First-principles data

formula, symmetry, case, functional, remark, result, observed
Hg2SiSe4, I-42m, on the lattice of Hg2SiS4, HSE06 hybrid DFT, -, theoretical direct band gap 1.873 eV; Voigt–Reuss–Hill shear modulus 14.49 GPa; modulus of elasticity (Hill average) 39.67 GPa; second-order elastic constant C11 69.97 GPa; second-order elastic constant C12 34.26 GPa; second-order elastic constant C13 47.01 GPa, -
Y₂Ir₄InGe₃, #115, -, DFT (PBEsol), -, formation energy from the elements -0.67 eV per atom, -
L12 Pt3In, Pm-3m, -0.8% uniaxial strain along [110], PET-OMAD-S (machine-learned potential), -, V/N 15.9 Å³/atom, unstrained Pt3In (Pm-3m): volume 15.86 Å³/atom (diffraction)
TaZn₇, #225, -1.5% [111] uniaxial strain, HSEsol, -, "near-Fermi-level density of states (DOS, window half-width ≈ 0.2 eV) 0.178 states/eV per atom", -
SnZn₅Se₅Te, #156, -, DFT (PBEsol), -, V/N 23.9 Å³/atom, -
In5Br4I, C2/m, +3.6% shear strain between [001] and [010], DFT (PBEsol), doubtful, directionally averaged hole effective mass (harmonic mean) 0.212 m_e, -
Ba2IrO6, Fm-3m, +3% biaxial strain in the (110) plane, r2SCAN meta-GGA, doubtful, shortest O nearest-neighbour distance 1.862 Å; longest O–X distance (X = first-shell neighbor) 1.876 Å, -
TiNb₂, #63, "(100)-plane biaxial strain: +2%, cell clamped out of plane", r2SCAN meta-GGA, -, "near-Fermi-level density of states (DOS, window half-width ≈ 0.2 eV) 1.489 states/eV per atom; energy relative to the unstrained structure 13.56 meV per atom; average in-plane stress (σxx + σyy)/2 (tensile > 0) 5.842 GPa", -
Ni₂AgCu₂Al₅, #12, +2.4% isotropic strain within the (010) plane, SevenNet-0 (machine-learned potential), -, energy relative to the unstrained structure 7.182 meV per atom; average in-plane stress (σxx + σyy)/2 (tensile > 0) 3.209 GPa, -
Y₂STeH₂, #164, -, SevenNet-l3i5 (machine-learned potential), -, formation energy from the elements -1.27 eV per atom, -
SrZrN₂, #122, at 3 GPa, DFT (PBEsol), -, theoretical direct band gap 2.530 eV, -
In₃BP₂Sb₂, #8, -, DFT (PBEsol), -, V/N 25.2 Å³/atom, -
Ba₃Co₂O₆, #139, -, HSE06 hybrid DFT, -, magnetization M 0.67 Bohr magnetons per atom, -
CsAuHgTe₂, #67, -, DFT (PBEsol), -, bulk modulus B 16 GPa, -
SrHfN₂O₈, #147, -, r2SCAN meta-GGA, -, median energy of optical transitions 10.26 eV, -
LaPtAsO, #129, -, MACE-MPA-0 (machine-learned potential), -, Voigt–Reuss–Hill shear modulus 30.15 GPa; modulus of elasticity (Hill average) 81.08 GPa; second-order elastic constant C11 155.5 GPa; second-order elastic constant C12 72.35 GPa; second-order elastic constant C13 71.92 GPa; second-order elastic constant C33 84.93 GPa, -
Ti₅NbCu₆, #71, in the unit cell of Ti₅NbIr₆, HSE06 hybrid DFT, -, theoretical VBM–CBM gap 0.00 eV, -
Mg₂Ge₂P₃As, #6, "ordered, space group P1, 58% unlike pairs", B1WC, doubtful: it includes the strain energy of another functional's geometry, energy relative to the C2 ordering 86.61 meV per atom, -
Sr₂W₃O₈, #12, in the unit cell of Sr₂V₃O₈, r2SCAN meta-GGA, "doubtful: a missing or small moment may come from starting with too little spin, or none", "near-Fermi-level density of states (DOS, window half-width ≈ 0.4 eV) 0.412 states/eV per atom", -
Mn₅B₂, #15, +2% [010] uniaxial strain, CHGNet 0.3.0 (machine-learned potential), -, energy relative to the unstrained structure 1.582 meV per atom; uniaxial tensile stress (negative in compression) 2.606 GPa, -
ZrSn₂, #141, -, PET-OMat-S (machine-learned potential), -, Voigt–Reuss–Hill shear modulus 37.38 GPa; modulus of elasticity (Hill average) 96.43 GPa; second-order elastic constant C11 120.1 GPa; second-order elastic constant C12 75.29 GPa; second-order elastic constant C13 50.17 GPa; second-order elastic constant C33 104.7 GPa, -
TaPd₃Si₅, #44, -, LAK, -, "near-Fermi-level density of states (DOS, window half-width ≈ 0.2 eV) 0.378 states/eV per atom", -
Sc5Co4Pd, P4/mmm, "-3% biaxial strain in the (001) plane, other dimensions held", r2SCAN meta-GGA, doubtful, energy relative to the unstrained structure 27.91 meV per atom, -
ScGe₂SbTe₅, #156, -, DFT-LDA, -, V/N 28.1 Å³/atom, -